{"formula": "Ag3 Ba2 Sn5", "sg": "P-4m2, no. 115", "xc": "r2SCAN", "theoretical Eg (with SOC) [eV]": 0.00}
{"formula": "La4 Sb2 Sn1 Te1", "sg": "I-4m2, no. 119", "xc": "HSE06", "theoretical Eg (with SOC) [eV]": 0.00}
{"formula": "In1 Pt2 Zr1", "sg": "P63/mmc, no. 194", "xc": "r2SCAN", "theoretical Eg (with SOC) [eV]": 0.00}
{"formula": "Au1 Ge1 Sc1", "sg": "P63mc, no. 186", "xc": "HSE06", "theoretical Eg (with SOC) [eV]": 0.00}
{"formula": "Ca2Ag3Au2", "sg": "C2/m", "xc": "r2SCAN", "theoretical Eg (with SOC) [eV]": 0.00}
{"formula": "In2 Te1", "sg": "Cmcm, no. 63", "xc": "HSE06", "theoretical Eg (with SOC) [eV]": 0.00}
{"formula": "Fe1 Sb5 Ti10", "sg": "I422, no. 97", "xc": "r2SCAN", "theoretical Eg (with SOC) [eV]": 0.00}
{"formula": "Pd7BiTe2", "sg": "I4/mmm", "xc": "r2SCAN", "theoretical Eg (with SOC) [eV]": 0.00}
{"formula": "Au2 Ba1 In2", "sg": "Pnma, no. 62", "xc": "r2SCAN", "theoretical Eg (with SOC) [eV]": 0.00}
{"formula": "Al1 Cu1 Hf4 N2", "sg": "P-6m2, no. 187", "xc": "r2SCAN", "theoretical Eg (with SOC) [eV]": 0.00}
{"formula": "As1 Cu3 Te4", "sg": "I-42m, no. 121", "xc": "HSE06", "theoretical Eg (with SOC) [eV]": 0.00}
{"formula": "Cr1 Fe1 Ir1", "sg": "P-6m2, no. 187", "xc": "r2SCAN", "theoretical Eg (with SOC) [eV]": 0.00}
{"formula": "La2 Rh3 Sn5", "sg": "Cmc21, no. 36", "xc": "r2SCAN", "theoretical Eg (with SOC) [eV]": 0.00}
{"formula": "Ge1 Ni6 Sn1", "sg": "P-6m2, no. 187", "xc": "r2SCAN", "theoretical Eg (with SOC) [eV]": 0.00}
{"formula": "In1 Ta4", "sg": "C2/m, no. 12", "xc": "r2SCAN", "theoretical Eg (with SOC) [eV]": 0.00}
{"formula": "Y3Au2Ga9", "sg": "Immm", "xc": "r2SCAN", "theoretical Eg (with SOC) [eV]": 0.00}
{"formula": "Cu4 S4 Sn1", "sg": "Pnma, no. 62", "xc": "r2SCAN", "theoretical Eg (with SOC) [eV]": 0.00, "measured": "band gap = 0.92 eV (orthorhombic room-temperature phase, powder, 300 K, diffuse reflectance spectroscopy)"}
{"formula": "Pt1 Rh1 Zr6", "sg": "R-3, no. 148", "xc": "r2SCAN", "theoretical Eg (with SOC) [eV]": 0.00}
{"formula": "Fe2Ni2Ir", "sg": "C2/m", "xc": "r2SCAN", "theoretical Eg (with SOC) [eV]": 0.00}
{"formula": "Ag5 Np1 O5", "sg": "C2/m, no. 12", "xc": "r2SCAN", "theoretical Eg (with SOC) [eV]": 0.00}
{"formula": "LaYTe6", "sg": "Amm2", "xc": "r2SCAN+rVV10", "theoretical Eg (with SOC) [eV]": 0.00}
{"formula": "HfSnS2", "sg": "R-3m", "xc": "HSE06", "theoretical Eg (with SOC) [eV]": 0.00}
{"formula": "Ca2 Ge1 Ni4 Sn3", "sg": "P-4m2, no. 115", "xc": "r2SCAN", "theoretical Eg (with SOC) [eV]": 0.00}
{"formula": "Au1 Zn3", "sg": "P63/mmc, no. 194", "xc": "r2SCAN", "theoretical Eg (with SOC) [eV]": 0.00, "measured": "Au1 Zn3 (primitive cubic, Pm-3n): band gap = 0 eV (a metal, no gap)"}
{"formula": "Ta3Si2", "sg": "P4/mbm", "xc": "r2SCAN", "theoretical Eg (with SOC) [eV]": 0.00}
{"formula": "RuIr3Si2", "sg": "Pmc21", "xc": "r2SCAN", "theoretical Eg (with SOC) [eV]": 0.00}
{"formula": "Nb2IrB2", "sg": "Immm", "xc": "r2SCAN", "theoretical Eg (with SOC) [eV]": 0.00}
{"formula": "La2YMgTe5", "sg": "Cmc21", "xc": "r2SCAN+rVV10", "theoretical Eg (with SOC) [eV]": 0.00}
{"formula": "Pd5 Sn2", "sg": "Ibam, no. 72", "xc": "r2SCAN", "theoretical Eg (with SOC) [eV]": 0.00}
{"formula": "At6 Cs2 Pd1", "sg": "Fm-3m, no. 225", "xc": "r2SCAN+rVV10", "theoretical Eg (with SOC) [eV]": 0.00}
{"formula": "Ag1 Al1 Au1 Cu1", "sg": "F-43m, no. 216", "xc": "r2SCAN", "theoretical Eg (with SOC) [eV]": 0.00}
{"formula": "Y5Ru2Bi", "sg": "I4/mcm", "xc": "r2SCAN", "theoretical Eg (with SOC) [eV]": 0.00}